Calculated properties

Ti3Co3GeSi2 (#157), nickel substitutional on silicon, 1 in 6 | DFT (PBEsol) (remark: doubtful: the average over energy may be far from the value at the Fermi level itself, and can even change the other way) | N(E) within ~0.4 eV of E_F: 0.767 states/eV per atom
(11-20)-oriented HgZnSeTe surface (#156), 4.3 Å film | LAK (remark: doubtful: it includes the strain energy of another functional's geometry) | surface energy per unit area: 0.2 J/m²
NaCl-type scandium monosulfide | MACE-MPA-0 (machine-learned potential) | ΔE_f: -1.9 eV/atom [lab value: formation enthalpy = -413 kJ/mol (powder, 298 K, mass-loss Knudsen effusion)]
Al2InGaP4 (#111) | GFN1-xTB (tight binding) | V/N: 23 Å³ per atom
SnWS3Se (#156), bromine substitutional on selenium, 1 in 4 | PBE+D3(BJ) | energy of substitution: 1.0 eV
ordered Hf0.5Zr0.5 (#187), yttrium substitutional on zirconium, 1 in 18 | DFT (r2SCAN) | N(E) within ~0.4 eV of E_F: 0.858 states/eV per atom
(11-20)-oriented Al2NP surface (#156), 6.9 Å film | HSEsol | computed bandgap energy: 2.4 eV
BiSb3Se3Te3 (#6), freestanding sheet, 3 layers | revPBE+D3(BJ) (remark: doubtful: it includes the strain energy of another functional's geometry) | cleavage energy: 0.7 J/m²
(001)-oriented ordered Sn0.5Ge0.5O2 surface (#113), 18.3 Å film | DFT (r2SCAN) (remark: doubtful: it includes the strain energy of another functional's geometry) | surface energy per unit area: 2.6 J/m²
KRbCrF6 (#216) | DFT (PBEsol) | net magnetization: 0.2 μB/atom
3C-SiC (F-43m), Sb substituting for Si, 1 in 16 | hybrid DFT (HSE06) | computed largest E_g near the Fermi energy: 2.102 eV | computed E_LUMO − E_HOMO: 0.000 eV [lab value: undoped SiC (3C, F-43m): band gap = 2.36 eV (approximate)]
(11-20)-oriented Ge2SiC surface (#156), 3.6 Å film | RPBE (remark: doubtful: it includes the strain energy of another functional's geometry) | surface energy per unit area: 0.4 J/m²
BiSb3Te6 (Cm) | PBE+D3(BJ) | ΔE_f: -0.1 eV/atom
(001)-oriented magnesium tantalate surface (#136), 18.5 Å film | DFT-LDA | valence band maximum below the vacuum level: 7.8 eV
Na3VO4 (I-42m), (100) surface, 7.5 Å film | DFT (PBEsol) | nearest-neighbor distance averaged over all atoms: 1.893 Å | film thickness t from the outermost nuclear positions: 6.998 Å | shortest interatomic distance d_min: 1.691 Å
(10-10)-oriented 2H-aluminum phosphide surface, 13.5 Å film | DFT (PBE) | surface energy per unit area: 0.8 J/m²